DFT results

Crystal & Symmetry & Case & Functional & Remark & Result & experimental value \\
\hline
Sc$_{2}$In$_{2}$BN$_{5}$ & Cm & - & PET-OMat-S+D3(BJ) (machine-learned potential) & - & lowest zone-center optical phonon frequency (negative if imaginary) -350.8 1/cm & - \\
PbSiGe$_{2}$ & P3m1 & at 1.5 GPa & PBEsol & - & N(E$_{F}$) 0.233 states/eV per atom; mean Fermi velocity ⟨v$_{F}$⟩ 4.781 10⁵ m/s & - \\
GaAlNAs & Pmm2 & - & SCAN & - & density of electronic states g(E) within roughly 0.2 eV on either side of the Fermi level 0.140 states/eV per atom & - \\
hexagonal hafnium diboride & - & +2.4% biaxial strain in the (0001) plane, other dimensions held & PBEsol & - & lowest zone-center optical phonon frequency (negative if imaginary) 428.1 1/cm & - \\
ordered Ge$_{0.5}$Sn$_{0.25}$Si$_{0.25}$O$_{2}$ & Pm & +1% biaxial strain in the (001) plane, other dimensions held & PET-OMat-S+D3(BJ) (machine-learned potential) & - & elastic strain energy 3.211 meV atom⁻¹; direction-averaged in-plane stress σ$_{ip}$ (positive for tension) 5.155 GPa & - \\
ZrSiCSn & Pmn21 & - & MACE-MPA-0 (machine-learned potential) & - & isotropic shear modulus μ (Hill approximation) 38.88 GPa; Hill Young's modulus E$_{H}$ 101.7 GPa; Poisson's ratio (Voigt–Reuss–Hill average) 0.308; longitudinal sound speed in the polycrystalline material 4.763 km/s; S-wave velocity of the polycrystalline material 2.508 km/s; Debye temperature (elastic) 326.1 K & - \\
pyrophanite (manganese metatitanate) & R-3 & on the lattice of ZnTiO3 & WC & - & largest local magnetic moment (spin contribution) 4.324 μB & unstrained MnTiO3 (trigonal, R-3): ordered moment = 4.55 μB (for Mn, 4.2 K) \\
GeZrO$_{3}$ & I4/m & at 1.5 GPa & rev-vdW-DF2 & - & lattice constant a 12.46 Å; cell length c 3.874 Å; D$_{calc}$ 4.683 g/cc; ⟨d$_{NN}$⟩ 1.930 Å; d$_{min}$(Zr–first shell) 1.945 Å; longest Zr bond length in the first coordination shell 2.051 Å & - \\
Sc3TiN4 & Pm-3m & on the lattice of YSc3N4 & PBE & - & bulk modulus K 123 GPa & - \\
ordered Zr$_{0.2}$Ti$_{0.8}$N & R-3m & - & PET-OMat-S (machine-learned potential) & - & lowest zone-center optical phonon frequency (negative if imaginary) 117.0 1/cm & - \\
LiSrLaSn$_{3}$O$_{9}$ & P3m1 & - & SevenNet-0 (machine-learned potential) & - & lowest zone-center optical phonon frequency (negative if imaginary) -172.0 1/cm & - \\
ordered Mg$_{0.25}$Cd$_{0.25}$Zn$_{0.5}$S & P3m1 & - & PBE & - & average electron effective mass 0.18 m_0 & - \\
ordered W$_{0.5}$Mo$_{0.5}$S$_{2}$ & P-6m2 & +2% biaxial strain in the (0001) plane & GFN1-xTB (tight binding) & doubtful: it relaxed to a cell whose proportions differ from the given one's by over 8% & elastic strain energy 8.872 meV atom⁻¹; direction-averaged in-plane stress σ$_{ip}$ (positive for tension) 3.979 GPa & - \\
LiMnAs & P4/nmm & - & PBE & - & magnetic moment 0.00 μB per atom & - \\
Sr$_{2}$BiNbO$_{6}$ & Pmm2 & - & MS2 & - & computed E$_{g}$ (direct) 2.159 eV & - \\
NbSiC2 & P3m1 & - & MACE-MPA-0 (machine-learned potential) & - & isotropic shear modulus μ (Hill approximation) 46.45 GPa; Hill Young's modulus E$_{H}$ 125.1 GPa; second-order elastic constant C$_{11}$ 237.6 GPa; second-order elastic constant C$_{12}$ 103.3 GPa; second-order elastic constant C$_{13}$ 112.0 GPa; second-order elastic constant C$_{33}$ 141.5 GPa & - \\
La$_{2}$NiSiO$_{6}$ & P4/mmm & - & r2SCAN & not the ground state; doubtful & enthalpy of formation -2.94 eV per atom & - \\
LiSr$_{3}$NbO$_{6}$ & R-3c & - & PW91 & - & mean atomic volume 14.3 Å^3/atom & - \\
CoCuAl2 & R3m & - & PET-OMat-S (machine-learned potential) & - & second-order elastic constant C$_{44}$ 57.76 GPa; Poisson's ratio (Voigt–Reuss–Hill average) 0.311; longitudinal sound speed in the polycrystalline material 5.747 km/s; S-wave velocity of the polycrystalline material 3.010 km/s; Debye temperature (elastic) 422.5 K & - \\
gallium mononitride & R-3m & - & PBEsol & - & mean atomic volume 11.9 Å^3/atom & GaN (P63mc): volume = 11.52 Å³/atom (diffraction) \\
Li4ZrS3O & Cmc21 & - & RPBE & - & orientationally averaged effective hole mass (harmonic average) 1.236 m_0 & - \\
RuFeSe4 & P2/m & - & MACE-MPA-0 (machine-learned potential) & without LO-TO splitting & highest Γ-point phonon frequency 233 1/cm & - \\
MnCoPdNi & Pmm2 & - & r2SCAN & - & mean atomic volume 12.9 Å^3/atom & - \\
CaAg$_{4}$Cd$_{2}$Sn & R-3m & - & PET-OMAD-S (machine-learned potential) & - & mean atomic volume 20.1 Å^3/atom & - \\